Calculated properties

MACE-MPA-0 (machine-learned potential) run on Pt5Pd in C2/m, under 2.5 GPa finished: volume per atom = 15.5 Å3/atom
WC run on spinel Mg2GeO4, under 5 GPa finished: volume per atom = 10.0 Å3/atom; vs measured: Mg2GeO4 (Fd-3m) at ambient pressure: volume 10.01 Å³/atom (diffraction)
r2SCAN run on Nb2SrO6 in P-31m, under biaxial strain of -0.8% in the (0001) plane finished: volume per atom = 14.3 Å3/atom; vs measured: unstrained Nb2SrO6 (P21/c): volume 13.18 Å³/atom (diffraction)
LDA run on Ca2TiO4 in I4/mmm finished: volume per atom = 11.9 Å3/atom
r2SCAN run on MnP-type IrSi in Pnma, under uniaxial strain of +3% in the [010] direction finished: volume per atom = 14.3 Å3/atom; vs measured: unstrained IrSi (Pnma): volume 13.99 Å³/atom (diffraction)
LDA run on Ag5Hf in P4/mmm finished: volume per atom = 16.7 Å3/atom
MACE-MPA-0 (machine-learned potential) run on Ni4In in Immm (remark: doubtful: it relaxed to a cell whose proportions differ from the given one's by over 8%) finished: volume per atom = 12.7 Å3/atom
PBEsol run on C3Si7 in Cm, under biaxial strain of +1.6% in the (001) plane finished: volume per atom = 13.7 Å3/atom
PET-OMat-S (machine-learned potential) run on AuRh5 in P4/mmm finished: volume per atom = 14.7 Å3/atom
PBEsol run on Ga4CoMn3 in P4/mmm finished: volume per atom = 12.5 Å3/atom
BEEF-vdW run on AlGa3SbAs3 in P3m1 finished: volume per atom = 25.6 Å3/atom
PET-OMat-S (machine-learned potential) run on HfTi2Fe3Co3Ga3 in Imm2 finished: volume per atom = 12.7 Å3/atom
HSE06 run on ZnCd3S2Te2 in Pm finished: volume per atom = 28.7 Å3/atom
r2SCAN+rVV10 run on Li2Mg2Sr3As4 in P-3m1 finished: volume per atom = 24.1 Å3/atom
r2SCAN run on Ir8Fe3 in C2/m (remark: doubtful) finished: volume per atom = 13.7 Å3/atom
SOGGA run on Al6W2Ti in C222, under 9 GPa finished: volume per atom = 14.6 Å3/atom
PET-OMat-S (machine-learned potential) run on Zn8NbMn3 in P3m1, under 10 GPa finished: volume per atom = 13.3 Å3/atom
r2SCAN run on Cd2MgTe3 in C2 finished: volume per atom = 31.0 Å3/atom
PBEsol run on MgTiAu4 in Cmmm finished: volume per atom = 16.7 Å3/atom
PBEsol run on LaAu4Ga3 in P4/mmm finished: volume per atom = 19.6 Å3/atom
r2SCAN run on Zn3Hg2MgTe6 in P3m1 finished: volume per atom = 31.7 Å3/atom
r2SCAN run on WRu3 in Pm-3m finished: volume per atom = 14.1 Å3/atom
r2SCAN run on Ti2SrPbO6 in P4/mmm, under 6 GPa finished: volume per atom = 11.8 Å3/atom
r2SCAN run on CsIBr6 in P-1, P-1 before relaxation finished: volume per atom = 40.2 Å3/atom